{"formula": "FeNi4", "sg": "I4/m", "xc": "HSE06", "net spin moment [μB per atom]": 1.25, "experiment": "Fe0.2Ni0.8 (alloy, Fm-3m): saturation moment per atom 1.06 μB (magnetization below 5 K)"}
{"formula": "Zr4TiO5", "sg": "C2/m", "xc": "PBEsol", "formation enthalpy [eV/atom]": -2.62}
{"formula": "AgCu6In", "sg": "P-6m2", "xc": "PET-OMat-S (machine-learned potential)", "lowest zone-center optical phonon frequency (negative if imaginary) [cm⁻¹]": 56.16}
{"formula": "ordered Cd0.5Hg0.5S0.25Te0.75", "sg": "P3m1", "xc": "Stillinger-Weber (force field)", "V/N [Å³/atom]": 31.4}
{"formula": "Ni5In3", "sg": "Cmmm", "xc": "r2SCAN", "density of states N(E) averaged over approximately EF ± 0.2 eV [states/eV per atom]": 0.566}
{"formula": "HfVO4", "sg": "P-421m", "xc": "LDA+U", "net spin moment [μB per atom]": 0.17}
{"formula": "NaRhS2", "sg": "R-3m", "xc": "LDA", "V/N [Å³/atom]": 16.8}
{"formula": "ordered Ga1.5Al1.5N2As", "sg": "P3m1", "xc": "LDA", "remark": "doubtful: it includes the strain energy of another functional's geometry", "formation enthalpy [eV/atom]": -0.63}
{"formula": "KAlO2", "sg": "Pbca", "case": "-1.6% biaxial strain in the (001) plane", "xc": "PBEsol", "remark": "without LO-TO splitting", "highest-frequency Γ mode without LO–TO splitting [cm⁻¹]": 911}
{"formula": "Mn2Co3NiAu2N", "sg": "Fmm2", "xc": "HSEsol", "maximum spin magnetic moment on a single atom [μB]": 3.665}
{"formula": "Zn2CdPb4STe6", "sg": "Cm", "xc": "r2SCAN", "V/N [Å³/atom]": 32.8}
{"formula": "Ni2PdAl", "sg": "P4/mmm", "xc": "EAM (force field)", "V/N [Å³/atom]": 13.5}